Calculated properties

Formula & Symmetry & System & Theory & Remark & Result & measured \\
\hline
Ba$_{2}$ZrSnO$_{6}$ & P4/mmm & V$_{O}^{×}$ (next to 2 Sn), 30-atom cell & HSE06@PBE & - & calculated widest gap near the Fermi level 1.402 eV; calculated gap between filled and empty levels 1.402 eV & undoped BaZr0.5Sn0.5O3 (alloy, Pm-3m): band gap = 4.2 eV (UV-vis diffuse reflectance at room temperature) \\
dhcp aluminum(0001) surface & P6$_{3}$/mmc & 7.1 Å film & PBEsol+D3(BJ) & - & density of states within about 0.2 eV of the Fermi level 0.385 states/eV per atom & - \\
WSeTe & - & neutral Te vacancy in a sheet, 36-atom cell & rev-vdW-DF2 & doubtful & ionization energy 5.56 eV & - \\
bcc tantalum(001) surface & - & 16.4 Å film & DFT-PBEsol & - & work function 3.92 eV & work function = 4.15 eV (single crystal, (001) face) \\